When C14 ScRu2 is calculated with r2SCAN, the net moment is 0.00 μB per atom.
When the (10-14) surface of Ba4Bi2O9 (space group P63/mmc) is calculated with r2SCAN (remark: perhaps lowered by a distortion), the surface energy is 0.58 J/m².
We ran r2SCAN on Ti6Fe5Rh (space group #65) and found that its largest atomic moment is 1.34 μB, its magnetisation is 0.09 T and its size of the spin polarisation at Fermi level is 49 %.
When BaZn4GeAs2 (space group #123) is calculated with r2SCAN, the shear modulus is 26.2 GPa and the Young's modulus is 68.5 GPa.
When Y2Ru(102) surface (space group #62) is calculated with r2SCAN, the work function is 2.94 eV.
We ran r2SCAN on BaPtF6 (space group #148) and found that its density is 6.52 g/cm³, its energy above competing phases is -207 meV/atom and its cohesive energy is 4.30 eV/atom.
When Ag2ZnGeTe4 (space group #82) is calculated with HSE06, with r²SCAN's spin-orbit correction, the theoretical band gap in the cell is 0.69 eV.
We ran r2SCAN on CrVS3 (space group #148) and found that its volume is 17.3 Å³ per atom.
When K2P2S6 (space group Immm) is calculated with diffusion Monte Carlo on cohesion (with LDA's fixed nodes), the cohesive energy by diffusion Monte Carlo is 3.38 eV per atom.
When BaCeAu4Ge4 (space group P4mm) is calculated with PBEsol+DMFT at 600 K with a fixed double counting and no 4f levels on trivalent Ce, paramagnetic, the paramagnet's gap by DMFT is 0.0 eV, the instantaneous local moment by DMFT is 0.589 μB, the mass enhancement by DMFT is 1.00, the lasting local moment by DMFT is 0.01 μB and the electronic heat capacity coefficient γ by DMFT, per formula unit is 8.5 mJ/(mol K²).
When pyrochlore Y2Mn2O7 is calculated with r2SCAN, the bulk modulus is 211 GPa, the shear modulus is 121.5 GPa and the Young's modulus is 306 GPa.
When Cs2PdH6 (space group Fm-3m) is calculated with r2SCAN, the volume is 20.2 Å³ per atom.
We ran r2SCAN on Ag2PbP2O7(01-1) surface (space group #2) and found that its surface energy is 0.32 J/m².
When BiIrO4 (space group #15) is calculated with r2SCAN, the bulk modulus is 109 GPa.
When Hf3GeO8 (space group #121) is calculated with evGW0 from r²SCAN, the least direct gap by evGW0 is 7.40 eV.
We ran r2SCAN on Mn2VGa(110) surface (space group #225) and found that its work function is 4.47 eV.
When B2 RhAl is calculated with PBEsol+DMFT at 600 K with a fixed double counting, the magnetic ions' share of the states at the poorer edge of the gap by DMFT, taken as 0 if there is no gap or a wide band sets it is 0.00 %.
When Y3ZnIn2(0001) surface (space group #164) is calculated with r2SCAN, the surface energy is 1.12 J/m².
When the (100) surface of Sc2GeTe4 (space group C2/m) is calculated with r2SCAN, the surface energy is 0.15 J/m².
We ran HSE06 on Ag2NiF4 (space group P21/c) and found that its theoretical least direct gap is 2.83 eV.
We ran r2SCAN on wadsleyite (Mg2SiO4) (space group #74) and found that its net moment is 0.00 μB per atom.
When Fe5CoGa2 (space group P-4m2) is calculated with revTPSS, the density is 8.72 g/cm³ and the states at Fermi level is 0.71 per eV per atom.
When AlB (space group #160) is calculated with r2SCAN, the density is 2.83 g/cm³, the energy above competing phases is 97 meV/atom, the cohesive energy is 4.84 eV/atom and the states at Fermi level is 0.17 per eV per atom.
We ran HSE06 on monoclinic LiMnO2 (space group #12) and found that its energy of formation is -2.04 eV per atom. Experimentally, LiMnO2 (Pmmn) has a formation enthalpy of -839.4 kJ/mol, or -2.175 eV/atom (powder, 300 K).